{"compound": "FeBi2F8", "space_group": "C2/m", "method": "HSE06", "atomic volume [Å^3/atom]": 14.9}
{"compound": "cubic antiperovskite Ca3SnO", "system": "(110) biaxial strain, ε∥ = +1.5%, ε⊥ = 0", "method": "WC", "computed electronic band gap [eV]": 0.00}
{"compound": "C16H6N4O4", "space_group": "P2_1, #4", "system": "under an applied pressure of 6 GPa", "method": "HSE06+D3(BJ)", "remark": "doubtful: the cell isn't fully relaxed; without LO-TO splitting", "top zone-centre optical mode [1/cm]": 3393}
{"compound": "hexagonal diamond Si", "space_group": "P63/mmc", "system": "+2.25% shear strain between [0001] and [1-100]", "method": "HSE06", "computed minimum vertical band gap [eV]": 1.658, "hole effective mass (harmonic mean over directions) [m₀]": 0.258, "total energy per atom referenced to zero strain [meV atom⁻¹]": 1.716, "shear component of the stress tensor [GPa]": 1.215, "experiment": "unstrained Si (Fd-3m): hole mass 0.49 m_e (300 K); unstrained Si (diamond, Fd-3m): smallest direct gap 3.4 eV (approximate)"}
{"compound": "Cd2CoPtN", "space_group": "P4/mmm, #123", "method": "HSE06", "computed electronic band gap [eV]": 0.00}
{"compound": "Y2PdCu3Ga4", "space_group": "P-4m2, #115", "method": "PBEsol", "atomic volume [Å^3/atom]": 16.8}
{"compound": "Ti4Si2SnPb", "space_group": "P2/m, #10", "method": "r²SCAN", "atomic volume [Å^3/atom]": 19.1}
{"compound": "BaCa2Cu2Al2", "space_group": "R-3m, #166", "method": "r²SCAN", "ΔEf [eV atom⁻¹]": -0.14}
{"compound": "CeIr2P2", "space_group": "I4/mmm", "method": "PBEsol", "density of electronic states g(E) within roughly 0.2 eV on either side of the Fermi level [states/eV per atom]": 1.002}
{"compound": "Cs2TlRhCl6", "space_group": "Fm-3m, #225", "method": "PET-OMAD-S+D3(BJ) (machine-learned potential)", "incompressibility [GPa]": 28}
{"compound": "tetragonal CsPbBr3", "system": "-1% axial strain in the [001] direction", "method": "PBEsol", "computed minimum vertical band gap [eV]": 1.584}
{"compound": "C8H9N3O2S2", "space_group": "P-1, #2", "method": "rVV10", "atomic volume [Å^3/atom]": 10.0, "experiment": "volume 10.53 Å³/atom (293 K, diffraction)"}